Computed values

PET-OMat-S (machine-learned potential) gives IrNi2GeSi2 in Pm a G_VRH of 69.53 GPa, an isotropic Young's modulus in the Voigt–Reuss–Hill (VRH) scheme of 183.9 GPa, a Voigt-Reuss-Hill Poisson ratio ν_VRH of 0.323, a polycrystalline longitudinal sound velocity of 5.343 km/s, a S-wave velocity of the polycrystalline material of 2.734 km/s and an elastic Debye temperature θD of 387.4 K. SevenNet-l3i5 (machine-learned potential) predicts that PNbS4 in I-4 (-1% biaxial strain in the (001) plane) (remark: without LO-TO splitting) has a maximum zone-center phonon frequency (no LO-TO splitting) of 394 1/cm. PBE+D3 gives rock-salt CsCl in Fm-3m (remark: doubtful) a ΔHf of -2.33 eV/atom. As measured, CsCl (Pm-3m) has a formation enthalpy of -442.9 kJ/mol (compiled standard enthalpy). r2SCAN meta-GGA predicts that orthorhombic SnSi₃ in Cmcm, orthorhombic (on the lattice of GeSi3) has a K0 of 129 GPa. DFT (PBE) predicts that L12 ScAl3 in Pm-3m has a K0 of 86 GPa. Experimentally, ScAl3 (Pm-3m) has a bulk modulus of 91.5 GPa (L12 ordered cubic, 298 K). DFT (PBE) gives hexagonal TaWS₄ in P6̄m2, hexagonal (-2% biaxial strain in the (0001) plane) a calculated electronic band gap of 0.00 eV. MS2 gives cubic NaGe in Fd3̄m, cubic a Fermi velocity averaged over the Fermi surface of 6.368 10⁵ m/s. DFT (PBEsol) predicts that Ni in Fm-3m has a density of states N(E) averaged over approximately EF ± 0.2 eV of 1.616 states/eV per atom, a Fermi velocity averaged over the Fermi surface of 2.942 10⁵ m/s, a spin polarisation of the electronic states near the Fermi level of -79.19 %, a G_VRH of 110.7 GPa, an isotropic Young's modulus in the Voigt–Reuss–Hill (VRH) scheme of 286.5 GPa and an elastic constant C12 of 185.3 GPa. Experimentally, it has a shear modulus of 80 GPa, a Young's modulus of 200 GPa (annealed) and a C12 of 147 GPa (fcc, single crystal). r2SCAN meta-GGA predicts that monoclinic TiNbI₈ in C2, monoclinic has a net magnetization of 0.10 μB per atom. PBE+D3(BJ) predicts that cinnabar (HgS) (-0.75% biaxial strain in the (10-10) plane) has a lowest optical phonon frequency at Γ (imaginary shown as negative) of 34.63 1/cm. PBE+D3(BJ) gives hexagonal NbMo₃S₈ in P6̄m2, hexagonal a length of lattice vector a of 3.185 angstrom, a lattice parameter c of 23.98 angstrom, a mass per unit volume of 5.021 g/cm^3, an average nearest-neighbor distance of 2.415 angstrom, a shortest center-to-vertex distance in the S coordination polyhedron of 2.406 angstrom and a d_max from S to its first coordination shell of 2.442 angstrom. SevenNet-0 (machine-learned potential) gives cubic SrPbO₃ in Pm3̄m, cubic (on the lattice of SrTiO3) a G_VRH of 89.18 GPa, an isotropic Young's modulus in the Voigt–Reuss–Hill (VRH) scheme of 240.3 GPa, an elastic constant C11 of 525.1 GPa, an elastic constant C12 of 131.7 GPa, an elastic constant C44 of 49.13 GPa and a Voigt-Reuss-Hill Poisson ratio ν_VRH of 0.348.